First-principles data

We ran GGA-PBE on a neutral Mn vacancy in MnZnF4 [Cmmm] (24-atom cell) and found that its mean outward relaxation of the nearest neighbours around the defect is 0.161 Å and its maximum atomic displacement in the host lattice is 0.297 Å. We ran GGA-PBE on the (0001) surface of hexagonal WSi2 (t_film = 6.6 Å) and found that its work function Φ is 4.32 eV. In the lab, WSi2 (I4/mmm) shows a work function of 4.7 eV (300 K). When a neutral C interstitial in rock salt TaC (supercell of 32 atoms, under carbon-rich conditions) is calculated with PET-OMat-S (machine-learned potential), the E_form is 5.50 eV. We ran GGA-PBE on a neutral W-on-Zr antisite defect in ZrWCB [R3m] (28-atom simulation cell) and found that its DOS within ~0.4 eV of EF is 0.352 states/eV per atom. We ran GGA-PBE on LaCu2Ni3 [P6/mmm] (remark: doubtful: it includes the strain energy of another functional's geometry) and found that its ΔH_mix relative to LaNi5 (P6/mmm) and LaCu5 (P6/mmm) is -30.07 meV atom⁻¹. When a neutral As-site vacancy in CuPt-type GaAs0.5Sb0.5 (28-atom host supercell, chemical potentials taken from the elemental phases) is calculated with GGA-PBE, the E_form is 2.49 eV. We ran AM05 on a Cu dopant on a Ru site in C15 LaRu2 [Fd-3m] (1 of 16 replaced) (remark: doubtful: it includes the strain energy of another functional's geometry) and found that its substitution energy is -0.56 eV. When 1T-Li2MnO2 is calculated with GGA-PBEsol, the average volume per atom is 9.1 Å3/atom. In experiments on it, the volume is 9.38 Å³/atom (diffraction). When a neutral Co-site vacancy in Fe3Co2Ni [Cmmm] (24-atom simulation cell) is calculated with r²SCAN, the DOS within ~0.4 eV of EF is 0.657 states/eV per atom, the DOS spin polarization near EF is -58.31 %, the total spin moment ms of the cell is 51.56 μB and the maximum atom-resolved spin moment is 3.095 μB. We ran r2SCAN+SOC on TaTi3Si3Ge [Pmm2] and found that its DOS within ~0.4 eV of EF is 0.525 states/eV per atom. When the (110) surface of PtInGa [F-43m] (t_film = 8.8 Å) is calculated with PET-OMat-S (machine-learned potential), the surface energy is 0.68 J/m². When Sb substituting for Te (next to 2 Mo and 1 W) in a sheet of WMoTe4 (1 in 24) is calculated with BLYP (remark: doubtful), the work function Φ is 4.58 eV. When the (110) surface of ordered In0.5Al0.5N [I-42d] (t_film = 8.2 Å) is calculated with LDA, the E_vac − E_VBM is 5.51 eV. When a N dopant on an O site (next to 2 Hf and 1 Sn) in HfSnO4 [Cmmm] (25% N-doped, -0.8% (010) epitaxial strain ({110} in tetragonal indexing)) is calculated with GGA-PBE, the total spin moment ms of the cell is 1 μB and the maximum atom-resolved spin moment is 0.612 μB. When a (100) film of VO2 (about 11 Å thick, with S for the outermost O) is calculated with vdW-DF-cx, the magnetic moment per atom is 0.32 μB/atom. When a sheet of tetragonal BiOI [P4/nmm] (1 layer) is calculated with revPBE+D3(BJ), the calculated smallest direct gap is 2.063 eV. Experiment gives bulk BiOI (P4/nmm) a smallest direct gap of 1.94 eV (298 K, optical absorption).